Calculated properties

When CoAs3 (Im-3) is measured, the volume is 17.20 Å³/atom (diffraction). With MACE-MPA-0 (machine-learned potential), we obtain for skutterudite cobalt triarsenide (Im3̄, No. 204) a volume of 17.7 Å³/atom.